First-principles data

compound  symmetry  case  functional  V/N [A^3/atom]  experimental value
Ge3SiO8  Cmmm  +0.5% biaxial strain in the (100) plane  DFT-r2SCAN  9.0  -
Al2NP  P3m1, trigonal  -0.5% (0001) biaxial strain  SevenNet-l3i5 (machine-learned potential)  14.6  -
stishovite (SiO2)  P42/mnm  +1.5% uniaxial strain along [100]  PET-OMat-S (machine-learned potential)  8.1  unstrained SiO2 (P42/mnm): volume = 7.75 Å³/atom (diffraction)
HfZrO4  Pmmn  +1% biaxial strain in the (001) plane  PET-OMAD-S+D3(BJ) (machine-learned potential)  10.9  -
potassium chromium fluoride K3CrF7  P4/mbm, tetragonal  ferromagnetic (100) sheets with alternating magnetization  DFT-PBE  16.5  -
δ-molybdenum mononitride  P63mc, hexagonal  -0.75% (0001) biaxial strain  DFT-PBEsol  9.7  unstrained MoN (P63mc): volume = 10.01 Å³/atom (diffraction)
pyrite palladium diselenide  -  -1% uniaxial deformation along [111]  DFT-PBEsol  19.4  unstrained PdSe2 (Pbca): volume = 21.20 Å³/atom (diffraction)
Cu3AgCl4  P-43m  -  DFT-r2SCAN  20.9  -
skippenite (Bi2Se2Te)  R-3m, rhombohedral  -  rVV10  31.9  volume = 29.43 Å³/atom (diffraction)
Sn2Ge5Si  I-42m, tetragonal  -1% (001) biaxial strain  PET-OMAD-S (machine-learned potential)  24.9  -
Al3P3N8  P-6, hexagonal  15 GPa  DFT (LDA)  9.9  -
Hf6TaNbC8  C2/m  -4.5% biaxial strain in the (001) plane  DFT-r2SCAN  11.3  -
Nb4AsP3  Pmm2, orthorhombic  -  PET-OMAD-S (machine-learned potential)  16.0  -
GeSc2Se2Te2  Imm2, orthorhombic  -  DFT-PBEsol  25.4  -
TiMoC2  P4/mmm  -  MACE-MPA-0 (machine-learned potential)  10.3  -
In3PAs2  I-4m2, tetragonal  -  PET-OMAD-S (machine-learned potential)  27.3  -
neodymium nickel oxide Nd2NiO4  Fmmm, orthorhombic  5 GPa  rigid-ion Morse (force field)  13.0  Nd2NiO4 (Cmce) at ambient pressure: volume = 13.00 Å³/atom (diffraction)
ZnLi4GeO4  C2/m, monoclinic  -  MACE-MPA-0 (machine-learned potential)  10.8  -
Fe3Co4Pd5  Pmmm  -  DFT-PBE  13.2  -
BaAl2HfO6  I-42m  -  DFT-r2SCAN  10.7  -
MoNbSe3S  P3m1, trigonal  -  PBE+D3(BJ)  19.8  -
indium niobium carbide InNbC2  P63mc, hexagonal  -  DFT-PBEsol  15.2  -
LiPF6 (lithium hexafluorophosphate)  R-3, rhombohedral  -  PET-OMat-S (machine-learned potential)  11.7  -
PrBa2SbO6  Fm-3m, cubic  +0.8% (110) biaxial strain  SevenNet-l3i5 (machine-learned potential)  16.7  -
potassium tin arsenide K5SnAs3  P21/c, monoclinic  +1% (001) biaxial strain  PET-OMat-S (machine-learned potential)  34.1  unstrained K5SnAs3 (P21/c): volume = 32.29 Å³/atom (293 K, diffraction)
Ta4OSe7  P3m1  -  PBE+D3(BJ)  19.9  -
tungsten cobalt silicide WCoSi4  P4/mmm, tetragonal  -  SevenNet-0 (machine-learned potential)  14.2  -
hcp technetium  -  -  DFT-r2SCAN  14.2  volume = 14.30 Å³/atom (diffraction)
MgCo6Ge6  P6/mmm  +0.5% biaxial strain in the (10-10) plane  SevenNet-l3i5 (machine-learned potential)  13.3  unstrained MgCo6Ge6 (P6/mmm): volume = 13.27 Å³/atom (diffraction)
Rb2TeO3 (rubidium tellurite)  C2/m, monoclinic  -  DFT-PBEsol  23.1  volume = 22.73 Å³/atom (diffraction)
hexagonal close-packed metallic silver  -  -1.2% (10-10) biaxial strain  PET-OMat-S (machine-learned potential)  17.7  unstrained Ag (P63/mmc): volume = 17.81 Å³/atom (diffraction)
AlBNSb  P-6m2, hexagonal  -  PET-MAD-S 1.6+D3(BJ) (machine-learned potential)  20.1  -